Calculated properties

We ran PET-MAD, harmonic (on a structure that the potential relaxed and DFT didn't) on Tl3Sb4O12 (space group R-3) and found that its frequency of the softest zone-centre optic mode with a machine-learning interatomic potential (negative when imaginary) is 36 cm^-1, its ω_max(Γ) (MLIP, no LO-TO splitting) is 641 cm^-1, its minimum phonon frequency over cell-doubling q-points with a machine-learned interatomic potential (negative values denote imaginary frequencies) is 12 cm^-1, its imaginary soft-mode frequency from an ML potential (most negative value, 0 if none) is 0 cm^-1, its MLIP maximum phonon frequency is 650 cm^-1 and its mean phonon frequency ⟨ω⟩ (MLIP) is 335 cm^-1. When Hg2ReO4(OH) (space group P-1) is calculated with PET-MAD, harmonic (on a structure that the potential relaxed and DFT didn't), the frequency of the softest zone-centre optic mode with a machine-learning interatomic potential (negative when imaginary) is 32 cm^-1, the ω_max(Γ) (MLIP, no LO-TO splitting) is 3512 cm^-1, the minimum phonon frequency over cell-doubling q-points with a machine-learned interatomic potential (negative values denote imaginary frequencies) is -12 cm^-1, the imaginary soft-mode frequency from an ML potential (most negative value, 0 if none) is -12 cm^-1 and the MLIP maximum phonon frequency is 3525 cm^-1. We ran PET-MAD, harmonic (on a structure that the potential relaxed and DFT didn't) on CaAl2O(BO3)2 (space group R32) and found that its frequency of the softest zone-centre optic mode with a machine-learning interatomic potential (negative when imaginary) is 38 cm^-1, its ω_max(Γ) (MLIP, no LO-TO splitting) is 1258 cm^-1, its minimum phonon frequency over cell-doubling q-points with a machine-learned interatomic potential (negative values denote imaginary frequencies) is 22 cm^-1, its imaginary soft-mode frequency from an ML potential (most negative value, 0 if none) is 0 cm^-1, its MLIP maximum phonon frequency is 1345 cm^-1 and its mean phonon frequency ⟨ω⟩ (MLIP) is 539 cm^-1. We ran PET-MAD, harmonic (on a structure that the potential relaxed and DFT didn't) on Zr2N2Te (space group I4/mmm) and found that its frequency of the softest zone-centre optic mode with a machine-learning interatomic potential (negative when imaginary) is 54 cm^-1, its ω_max(Γ) (MLIP, no LO-TO splitting) is 677 cm^-1, its minimum phonon frequency over cell-doubling q-points with a machine-learned interatomic potential (negative values denote imaginary frequencies) is -31 cm^-1, its imaginary soft-mode frequency from an ML potential (most negative value, 0 if none) is -31 cm^-1 and its MLIP maximum phonon frequency is 762 cm^-1. Experimentally, As2O3 (P21/c) has a highest zone-centre phonon of 814 cm⁻¹ (Raman). We ran PET-MAD, harmonic (on a structure that the potential relaxed and DFT didn't) on As2O3 (space group Pnma) and found that its frequency of the softest zone-centre optic mode with a machine-learning interatomic potential (negative when imaginary) is -139 cm^-1, its ω_max(Γ) (MLIP, no LO-TO splitting) is 754 cm^-1, its minimum phonon frequency over cell-doubling q-points with a machine-learned interatomic potential (negative values denote imaginary frequencies) is -187 cm^-1, its imaginary soft-mode frequency from an ML potential (most negative value, 0 if none) is -187 cm^-1 and its MLIP maximum phonon frequency is 775 cm^-1. When Ca2MnTeO6 (space group Pn-3) (at: R) is calculated with a learned potential, harmonic, on a structure that the potential relaxed and DFT didn't, the frequency of the softest zone-centre optic mode with a machine-learning interatomic potential (negative when imaginary) is -109 cm^-1, the ω_max(Γ) (MLIP, no LO-TO splitting) is 762 cm^-1, the minimum phonon frequency over cell-doubling q-points with a machine-learned interatomic potential (negative values denote imaginary frequencies) is -99 cm^-1, the imaginary soft-mode frequency from an ML potential (most negative value, 0 if none) is -109 cm^-1, the MLIP maximum phonon frequency is 774 cm^-1 and the lowest phonon at R (negative if imaginary) by a learned potential is -99 cm⁻¹. When K2MnSe4 (space group I-42d) is calculated with a learned potential, harmonic, on a structure that the potential relaxed and DFT didn't, the frequency of the softest zone-centre optic mode with a machine-learning interatomic potential (negative when imaginary) is 26 cm^-1, the ω_max(Γ) (MLIP, no LO-TO splitting) is 278 cm^-1, the minimum phonon frequency over cell-doubling q-points with a machine-learned interatomic potential (negative values denote imaginary frequencies) is 15 cm^-1, the imaginary soft-mode frequency from an ML potential (most negative value, 0 if none) is 0 cm^-1, the MLIP maximum phonon frequency is 278 cm^-1 and the mean phonon frequency ⟨ω⟩ (MLIP) is 124 cm^-1. When KBiHfS4 (space group Pmm2) is calculated with PET-MAD, harmonic (on a structure that the potential relaxed and DFT didn't), the frequency of the softest zone-centre optic mode with a machine-learning interatomic potential (negative when imaginary) is 19 cm^-1, the ω_max(Γ) (MLIP, no LO-TO splitting) is 311 cm^-1, the minimum phonon frequency over cell-doubling q-points with a machine-learned interatomic potential (negative values denote imaginary frequencies) is 14 cm^-1, the imaginary soft-mode frequency from an ML potential (most negative value, 0 if none) is 0 cm^-1, the MLIP maximum phonon frequency is 326 cm^-1 and the mean phonon frequency ⟨ω⟩ (MLIP) is 170 cm^-1.